First-principles data

orpiment (As2S3) (P2_1/c, No. 14)
functional: DFT-HSE06
calculated Eg^dir: 3.00 eV
observed: As2S3 (phase not stated): smallest direct gap 2.8 eV (single crystal, absorption)

Sc2GeO5 (C2/c, No. 15)
functional: DFT-HSE06
calculated Eg^dir: 6.21 eV
calculated band gap including spin-orbit coupling: 6.21 eV
volumetric mass density: 3.98 g/cm3
formation energy ΔEcp relative to the most competing phases: -18 meV atom⁻¹

ordered Mg0.25Zn0.75Te (P-43m, No. 215)
functional: DFT-HSE06
calculated Eg^dir: 2.37 eV
observed: Mg0.25Zn0.75Te (alloy, F-43m): band gap 2.4 eV (UV-vis-NIR transmittance)

SrGe7P10 (P1)
functional: DFT-HSE06
calculated Eg^dir: 1.54 eV
calculated band gap including spin-orbit coupling: 1.32 eV

ilmenite-type CuVO3 (R-3)
functional: DFT-r2SCAN
calculated Eg^dir: 0.75 eV

tetradymite (Bi14Te13S8) (R-3, No. 148)
functional: DFT-HSE06
calculated Eg^dir: 0.88 eV
calculated band gap including spin-orbit coupling: 0.00 eV

Ag2BeSnS4 (I-4)
functional: DFT-HSE06
calculated Eg^dir: 2.09 eV
calculated band gap including spin-orbit coupling: 2.09 eV

AgIn3P2Se2 (P-4m2, No. 115)
functional: r2SCAN+rVV10
calculated Eg^dir: 0.44 eV

PrLuO3 (Pnma, No. 62)
functional: DFT-HSE06
remark: 4f levels left out
calculated Eg^dir: 6.17 eV
calculated band gap including spin-orbit coupling: 6.01 eV

cubic CdO2 (Pa-3, No. 205)
functional: DFT-HSE06
calculated Eg^dir: 3.08 eV
calculated band gap including spin-orbit coupling: 3.06 eV
volumetric mass density: 6.38 g/cm3
formation energy ΔEcp relative to the most competing phases: 177 meV atom⁻¹

glaucochroite (CaMnSiO4)
functional: DFT-HSE06
calculated Eg^dir: 4.24 eV
volumetric mass density: 3.46 g/cm3
formation energy ΔEcp relative to the most competing phases: -20 meV atom⁻¹
observed: density 3.48 g/cm³ (glaucochroite)

cobaltite (CoAsS)
functional: DFT-HSE06
calculated Eg^dir: 2.13 eV

K3GeTe3 (C2/c, No. 15)
functional: DFT-HSE06
calculated Eg^dir: 2.01 eV

BiMgO3 (R3, No. 146)
functional: DFT-HSE06
calculated Eg^dir: 2.61 eV
calculated band gap including spin-orbit coupling: 1.96 eV

Na2Ti3O7 (P2_1/m, No. 11)
functional: DFT-HSE06
calculated Eg^dir: 4.88 eV
volumetric mass density: 3.47 g/cm3
observed: optical gap 3.7 eV (pristine, undoped, UV-vis diffuse reflectance), density 3.425 g/cm³ (298 K)

defect chalcopyrite CdGa2Se4 (I-4, No. 82)
functional: DFT-HSE06
calculated Eg^dir: 2.44 eV
observed: smallest direct gap 2.32 eV (thiogallate, 300 K, allowed transition, optical)